Simulation summary

We ran PET-MAD-S 1.6 (machine-learned potential) on intermetallic Zr6NiGa2 (P-62m) and found that its volume is 20.0 Å³ per atom.
When LaNiAl4Ge2 (R-3m) (+2% biaxial strain in the (0001) plane, other dimensions held) is calculated with DFT-PBEsol, the computed bandgap is 0.00 eV.
We ran mBEEF on intermetallic NbVAu2 (P4/mmm) and found that its near-Fermi-level density of states (DOS, window half-width ≈ 0.4 eV) is 0.942 states/eV per atom and its ΔH_mix relative to NbAu (P4/mmm) and VAu (P4/mmm) is 13.84 meV per atom.
We ran MACE-MPA-0 (machine-learned potential) on CaZrSb2 (calcium zirconium antimonide) (R3m) and found that its polycrystalline shear modulus in the Voigt-Reuss-Hill approximation is 27.86 GPa, its E_Hill is 70.56 GPa, its second-order elastic constant C11 is 78.47 GPa, its second-order elastic constant C12 is 23.62 GPa, its second-order elastic constant C13 is 41.78 GPa and its second-order elastic constant C33 is 88.88 GPa.
When CaCdZnO3 (P21/m) is calculated with DFT-PBEsol, the CBM effective mass is 0.23 m_e.
We ran DFT-PBEsol on YGaO2S (P4mm) and found that its second-order elastic constant C13 is 59.08 GPa, its second-order elastic constant C33 is 180.3 GPa, its second-order elastic constant C44 is 40.36 GPa, its polycrystalline Poisson's ratio ν (Hill average) is 0.289, its longitudinal sound velocity vl (polycrystalline) is 6.248 km s⁻¹ and its shear sound speed (polycrystalline) is 3.404 km s⁻¹.
When GaAlSb2 (gallium aluminum antimonide) (C2/m) is calculated with HLE16, the directional harmonic mean hole mass ⟨1/mh*⟩⁻¹ is 0.266 m_e.
We ran DFT-HSE06 on BaSrBi2O2Te3 (Cm) (remark: without LO-TO splitting) and found that its top zone-centre optical mode is 523 cm-1.
We ran DFT-PBEsol on YIrH6 (R-3m) and found that its directional harmonic mean hole mass ⟨1/mh*⟩⁻¹ is 0.268 m_e, its polycrystalline shear modulus in the Voigt-Reuss-Hill approximation is 51.93 GPa, its E_Hill is 130.1 GPa, its second-order elastic constant C11 is 177.7 GPa and its second-order elastic constant C12 is 46.65 GPa.
When PH4Br (phosphonium bromide) (P4/nmm) is calculated with r2SCAN+D3(BJ), the volume is 12.7 Å³ per atom.
We ran BLYP on KLiSe (potassium lithium selenide) (P-6m2) and found that its CBM effective mass is 0.30 m_e.
We ran PET-OMAD-S (machine-learned potential) on Ta2TiWSi4 (tantalum titanium tungsten silicide) (Pmm2) and found that its B0 is 182 GPa.
We ran PET-OMat-S (machine-learned potential) on intermetallic Rh3CuGa2 (P-3m1) and found that its second-order elastic constant C44 is 69.37 GPa, its polycrystalline Poisson's ratio ν (Hill average) is 0.322, its longitudinal sound velocity vl (polycrystalline) is 5.230 km s⁻¹, its shear sound speed (polycrystalline) is 2.683 km s⁻¹ and its Debye characteristic temperature from elastic data is 374.4 K.
We ran PET-OMat-S (machine-learned potential) on intermetallic Cs4Cu3Ag (Pmm2) ((001) biaxial strain, ε = +1%) and found that its volume is 41.2 Å³ per atom.
We ran r2SCAN-L on fluorite-type cobalt disilicide (Fm-3m) and found that its volume is 12.6 Å³ per atom. When it is measured, the volume is 12.87 Å³/atom (diffraction).
When Bi2OS2 (P4/nmm) (+3% biaxial (001) strain at constant perpendicular cell length) is calculated with HSE06+D3, the computed lowest direct band-gap energy E_dir is 1.340 eV, the elastic strain energy is 24.39 meV per atom and the mean in-plane stress (negative in compression) is 5.813 GPa. In experiments on unstrained Bi2OS2 (tetragonal layered, CeOBiS2 type, P4/nmm), the band gap is 0.99 eV (powder, diffuse reflectance).
When CaFe2Si2 (I4/mmm) is calculated with TPSS, the near-Fermi-level density of states (DOS, window half-width ≈ 0.2 eV) is 0.713 states/eV per atom, the spin polarization near the Fermi level is -40.91 % and the highest spin moment of any atom is 1.635 μ_B.
We ran DFT-r2SCAN on intermetallic TiAu2 (I4/mmm) ((100) biaxial strain, ε = +1.2%) and found that its c-axis length is 8.691 angstrom, its mass density is 14.44 g/cm³, its mean nearest-neighbour distance is 2.806 angstrom, its smallest first-neighbour distance of gold is 2.806 angstrom, its longest center-to-vertex distance in the Au coordination polyhedron is 2.922 angstrom and its lattice strain Δd/d0 of the (100) planes is -1.972 %. Experimentally, unstrained TiAu2 (C11b, I4/mmm) has a = 3.419, c = 8.514 Å.
We ran HISS on intermetallic TaRh2Ga (I4/mmm) and found that its computed bandgap is 0.00 eV.
When InGa2Sb2As (Imm2) is calculated with DFT-PBEsol, the lowest zone-center optical phonon frequency (negative if imaginary) is 51.71 cm-1, the orientation-averaged phonon thermal conductivity at 300 K is 14.02 W/m·K and the lattice thermal conductivity (κxx + κyy + κzz)/3 at 300 K with one isotope per element is 14.16 W/m·K.
When trirutile-type MgBi2O6 ((001) biaxial strain, ε = +0.5%) is calculated with DFT-PBEsol (remark: without LO-TO splitting), the top zone-centre optical mode is 637 cm-1.
We ran DFT-HSE06 on CuLaO2 (copper lanthanum oxide) (R-3m) and found that its computed lowest direct band-gap energy E_dir is 3.796 eV.
We ran evGW0@PBEsol on MgZn4S3Se2 (R3m) (uniaxial strain ∥ [1-100]: +3.6%) and found that its computed bandgap is 2.75 eV.
When intermetallic CaMg6Y (P-6m2) is calculated with r2SCAN-L, the formation energy is -0.07 eV atom⁻¹.